Formula, Space group, System, expt., Functional, Remark, Result
AlCuSi2As4(211) surface, I-42m, -, -, r2SCAN, -, E_surf 0.8 J/m^2
SmPd5Ag4, Cmmm, pair: Ag Pd, -, a learned potential, -, "minimum ΔE_swap for one atom pair (MLIP energies and geometries, no DFT relaxation) 0.14 eV; lowest alternative site-ordering energy with the crystal as zero, by MLIP on cells optimised with the MLIP and not DFT (smallest cells, or any cell when clearly below zero) 12 meV per atom"
Y2TmO3BrCl2, P-3m1, -, -, HSE06, 4f levels left out, computed minimum vertical gap between the valence and conduction bands 5.38 eV
TaTiGaO6, P4_2nm, -, -, "Meep, on r2SCAN with the gap of HSE06", -, extinction ratio of the wire-grid polarizer at 193 nm 31.8 dB; optical transmittance of the wire grid at a wavelength of 193 nm 28 %
Li16O7, Fm-3m, -, -, HSE06, -, computed bandgap energy 2.8 eV
Ir2Ba2LiKO9, P6_3/mmc, -, -, HSE06, -, computed minimum vertical gap between the valence and conduction bands 2.16 eV; D_calc 6.80 g/cm3; energy relative to the most stable decomposition products -24 meV per atom
Be2BAsSeS, P3m1, -, -, r2SCAN, -, computed bandgap energy 2.2 eV
AlW, P4/nmm, -, -, r2SCAN, -, ΔEf -0.1 eV per atom
Sc3SiSe2, C2/c, -, -, r2SCAN, -, average volume per atom 20 Å^3/atom
Sc3Y2Se5, R-3m, -, -, r2SCAN, -, average volume per atom 22 Å^3/atom
ReBiO4(021) surface, Cmcm, -, -, r2SCAN, -, E_surf 1.0 J/m^2
TiCu2O4, I4_1/amd, -, -, r2SCAN+U, -, ΔEf -1.8 eV per atom
ScAsSe, P4/nmm, -, -, r2SCAN, -, magnetic moment 0.0 μB/atom
MoO2, P63/mmc, -, MoO2 (P21/c): volume = 10.83 Å³/atom (diffraction), r2SCAN+rVV10, -, average volume per atom 11 Å^3/atom
Ga2CuAgTe2Se2(110) surface, C2, -, -, r2SCAN+rVV10, -, E_surf 0.4 J/m^2
NbZrC2, P6_3/mmc, -, -, r2SCAN, -, magnetic moment 0.0 μB/atom
Ba2La2MgTi3O12, R-3, -, -, "r2SCAN with the gap of HSE06, with independent particles", -, imaginary part of the film's refractive index at 193 nm 0.96; real part of the film's complex refractive index at 193 nm 2.21
PtNiO2, R-3m, -, -, r2SCAN+U, -, bulk elastic modulus 201 GPa
zinc titanium nitride, P3m1, -, -, r2SCANh, without LO-TO splitting, highest-frequency Γ mode without LO–TO splitting 727 1/cm
VB3, C2/m, spin-orbit: if heavy, -, r2SCAN, -, "α²F-weighted log-average phonon energy from r2SCAN, including any correction for SOC 54.1 meV; λ⟨ω²⟩ (r2SCAN, with any SOC correction) 880 meV²"
silicon carbide(110) surface, Pm-3n, -, SiC (phase not stated): ionisation energy = 6.46 eV (p-type; sum of electron affinity and band gap), r2SCAN, -, E_vac − E_VBM 5.8 eV
GeSb2Te(0001) surface, R3m, -, -, r2SCAN, -, E_surf 0.1 J/m^2
Co2MnVSb2, P-4m2, -, -, r2SCAN, -, magnetic moment 0.7 μB/atom
Mg3Y3N5(11-20) surface, P6_3/mmc, -, -, r2SCAN, -, E_surf 1.9 J/m^2